Cu5Si in P-62m
functional: r2SCAN meta-GGA
bulk modulus: 167 GPa

Lu₂Cu₂Sn in P4/mbm, #127, (310) face
functional: r2SCAN meta-GGA
electron work function: 3.91 eV

ZrTi₃N₄ in Cmmm, #65, (010) face
functional: GGA-PBEsol
γ_surf: 1.51 J/m2

BaPb₂Bi₂ in R3̄m, #166
functional: r2SCAN+rVV10
atomic volume: 37.8 A^3/atom

ScCuGe in P63mc
functional: r2SCAN meta-GGA
shear modulus G: 76 GPa
elastic modulus: 186 GPa

YNiBN in P4/nmm, #129
functional: r2SCAN+rVV10
E_form: -1.25 eV/atom

CaCrP₂O₇ in P1̄, #2
functional: HSE06 hybrid DFT
largest atomic magnetic moment: 3.12 μ_B
saturation magnetization: 0.00 T

BaGeTeO₆ in P6̄c2, #188
functional: HSE06 hybrid DFT
calculated band gap: 5.00 eV

Y₈C₅ in C2/m, #12, (201̄) face
functional: r2SCAN meta-GGA
γ_surf: 0.76 J/m2

Ca₂₃CrHf₄O₃₂ in P2/m, #10, (001) face
functional: r2SCAN meta-GGA
γ_surf: 0.80 J/m2

Bi₃SbTe₆ in P2₁/m, #11
functional: r2SCAN meta-GGA
atomic volume: 37.1 A^3/atom

Ca₄ZnO₅ in I4, #79
functional: r2SCAN+rVV10
splitting between the lowest and next conduction bands at the conduction band minimum: 2.22 eV
minimum energy spacing between the highest and second-highest valence bands near the band edge: 0.00 eV
minimum eigenvalue of the hole effective-mass tensor: 1.05 m_e
effective hole mass mh* along the direction of largest mass: 10.76 m_e
energy separation between the VBM and the opposite-spin valence band edge: 0.00 eV
splitting between the top two valence bands at the VBM: 0.25 eV

Ba₂YAg₅S₆ in C2/m, #12
functional: r2SCAN+rVV10
bulk modulus: 62 GPa

Li₂SrSnS₄ in I4̄2m, #121
functional: r2SCAN meta-GGA
atomic volume: 22.4 A^3/atom
experiment: volume = 21.94 Å³/atom (296 K, diffraction)

BaMg₂(PO₄)₂ in P3̄, #147
functional: r2SCAN meta-GGA
E_form: -2.94 eV/atom

MgGa(HAsO₄)(AsO₄)·2H₂O in P2₁, #4, (101) face
functional: r2SCAN+rVV10
remark: perhaps lowered by a distortion
γ_surf: 0.90 J/m2